Simulation summary

Q: What does DFT-HSE06 give for the (110) surface of Fe3Co3Pt2Ni2 (P4mm) (5.9 Å film)?
A: The average DOS within approximately ±0.2 eV of the Fermi level is 0.219 states/eV per atom, the spin polarisation near the Fermi level is -29.13 % and the maximum site-projected spin moment is 3.350 Bohr magnetons.

Task: estimate the TASK result for a neutral silver-on-phosphorus antisite (3-fold site) in calcium silver zinc phosphide Ca3Ag2Zn2P4 (P-3m1, no. 164) (33-atom cell).
Answer: average DOS within approximately ±0.4 eV of the Fermi level 0.207 states/eV per atom

Task: estimate the r²SCAN+SOC result for a hafnium atom occupying a scandium lattice site in yttrium scandium arsenide Y4ScAs5 (I4/m, no. 87) (1 in 4) (remark: doubtful: it includes the strain energy of another functional's geometry).
Answer: substitution energy E_sub 0.7 eV

Task: estimate the DFT (LDA) result for the (110) surface of RuSbAs (P21/c) (12.4 Å film).
Answer: electron work function 4.7 eV

Q: What does DFT-HSE06 give for the (100) surface of KGdPdO3 (C2/m) (12.5 Å film)?
A: The E_vac − E_VBM is 4.3 eV.

Task: estimate the DFT (LDA) result for a neutral Te-on-In antisite (site 2 of 7) in In7GaTe3Se5 (P3m1) (48-atom cell).
Answer: net μ_spin per cell 0.988 Bohr magnetons and maximum site-projected spin moment 0.480 Bohr magnetons

Task: estimate the DFT-PBEsol result for SrCa3Y2O6 (Cm).
Answer: formation energy -3.0 eV per atom

Task: estimate the DFT-HSE06 result for the (100) surface of LaCuS2 (Pnma) (14.3 Å film).
Answer: electron affinity (EA) 3.0 eV

Task: estimate the DFT (LDA) result for a nitrogen atom occupying a sulfur lattice site (next to 3 Mo) in TiMo3S2Se6 (Cm, no. 8) (1 in 4).
Answer: average DOS within approximately ±0.4 eV of the Fermi level 0.397 states/eV per atom

Q: What does DFT (LDA) give for a neutral vacant tantalum site (site 1 of 2) in tantalum nickel sulfide Ta3NiS6 (P6_322, no. 182) (40-atom cell, from the pure elements) (remark: doubtful: it includes the strain energy of another functional's geometry)?
A: The formation enthalpy is 4.6 eV.

Q: What does DFT-PBEsol give for ordered Cs2AuCuTe0.5SeS0.5 (P1, no. 1) (remark: doubtful: it relaxed to a cell whose proportions differ from the given one's by over 8%)?
A: The aggregate compressional wave velocity VP is 2.113 km s⁻¹, the isotropic aggregate VS is 1.058 km s⁻¹ and the Debye characteristic temperature from elastic data is 105.6 K.

Task: estimate the WC result for HfTi3Si2C6 (P3m1).
Answer: theoretical max. energy gap near EF 0.761 eV and theoretical gap between the highest occupied and lowest unoccupied levels 0.761 eV

Q: What does DFT-HSE06 give for the (101) surface of Ta5Ga3 (I4/mcm) (11.3 Å film) (remark: doubtful: it includes the strain energy of another functional's geometry)?
A: The E_surf is 2.4 J/m².

Task: estimate the DFT-r2SCAN result for the La-Ni-Al compound LaNi2Al5 (Immm, no. 71).
Answer: cell volume per atom 17 A^3/atom

Task: estimate the HSE06+D3(BJ) result for ordered MoSe1.5Te0.5 (P-1, no. 2).
Answer: theoretical bandgap energy 0.0 eV
When MoSe1.5Te0.5 (alloy, P63/mmc) is measured, the optical gap is 1.42 eV (1 layer, photoluminescence peak).

Task: estimate the DFT-PBEsol result for Cu substituting for Rh (4-fold site) in Yb4Rh7Ge6 (Im-3m) (1 in 14) (remark: doubtful).
Answer: cell length a 8.250 Å and average distance from the impurity site to the 4 nearest atoms 2.553 Å

Q: What does WC give for B substituting for C (site 2 of 2) in Nb7C3N4 (P-6m2) (16.7% B)?
A: The average DOS within approximately ±0.4 eV of the Fermi level is 0.478 states/eV per atom.

Task: estimate the r²SCAN+D3(BJ) result for a neutral S-on-Sb antisite (site 2 of 2) in Bi2Sb2STe5 (Cm) (30-atom cell, from the pure elements).
Answer: formation enthalpy 1.6 eV

Q: What does DFT-HSE06 give for the palladium lead fluoride PdPbF6 (R-3m, no. 166)?
A: The cell volume per atom is 14 A^3/atom.

Q: What does DFT-PBEsol give for Ge7Si2C3 (Cm, no. 8)?
A: The average DOS within approximately ±0.4 eV of the Fermi level is 0.086 states/eV per atom.

Q: What does DFT-HSE06 give for a tantalum atom occupying a magnesium lattice site (4-fold site) in Mg2SiO4 (Cmc2_1, no. 36) (1 in 12)?
A: The substitution energy E_sub is 4.9 eV.

Q: What does DFT-HSE06 give for the nickel thallium lead oxide NiTl2PbO6 (C2, no. 5)?
A: The average DOS within approximately ±0.4 eV of the Fermi level is 0.127 states/eV per atom.

Q: What does HSE12 give for a (001) slab of rock-salt YSb (15.3 Å film) (remark: doubtful: it includes the strain energy of another functional's geometry)?
A: The E_surf is 0.6 J/m².

Task: estimate the PET-MAD-S 1.6 (machine-learned potential) result for an arsenic atom occupying a selenium lattice site (site 2 of 5) in tantalum tin selenide TaSn4Se10 (P-3m1, no. 164) (1 in 30) (remark: doubtful: it includes the strain energy of another functional's geometry).
Answer: substitution energy E_sub 1.8 eV

Q: What does DFT-PBEsol give for a manganese atom occupying an iron lattice site (next to 2 Al and 12 Fe) in Fe-Al compound Fe3Al (P4/mmm, no. 123) (1 in 24) (remark: doubtful: it relaxed to a cell whose proportions differ from the given one's by over 8%)?
A: The substitution energy E_sub is 0.0 eV.

Task: estimate the SCAN+rVV10 result for HgB2SnO6 (R-3, no. 148).
Answer: formation energy -2.0 eV per atom

Q: What does optB86b-vdW give for a hydrogen atom occupying an oxygen lattice site in Ba3SiO (Imma, no. 74) (1 in 6) (remark: doubtful: it includes the strain energy of another functional's geometry)?
A: The substitution energy E_sub is 5.3 eV.

Task: estimate the DFT-r2SCAN result for a tungsten atom occupying an iridium lattice site (site 1 of 2) in Ta-Ir compound TaIr (Pmma, no. 51) (1 in 12).
Answer: average DOS within approximately ±0.4 eV of the Fermi level 0.729 states/eV per atom

Q: What does DFT-HSE06 give for MgSnSi2O6 (C2/c)?
A: The theoretical minimum vertical band gap is 4.320 eV.

Q: What does DFT-r2SCAN give for a neutral manganese-on-nickel antisite in Mn-Fe-Ni compound Mn5FeNi4 (P4/m, no. 83) (30-atom cell, from the pure elements)?
A: The formation enthalpy is 1.1 eV.

Task: estimate the AM05 result for a neutral vacant iridium site (site 2 of 2) in tungsten ruthenium iridium oxide WRuIr2O8 (Cmm2, no. 35) (24-atom cell, from the pure elements) (remark: doubtful: it includes the strain energy of another functional's geometry).
Answer: formation enthalpy 0.2 eV

Task: estimate the HSEsol result for a neutral vacant nitrogen site (site 1 of 8) in hafnium tantalum niobium nitride HfTa2Nb5N8 (P1, no. 1) (32-atom cell).
Answer: average DOS within approximately ±0.4 eV of the Fermi level 0.196 states/eV per atom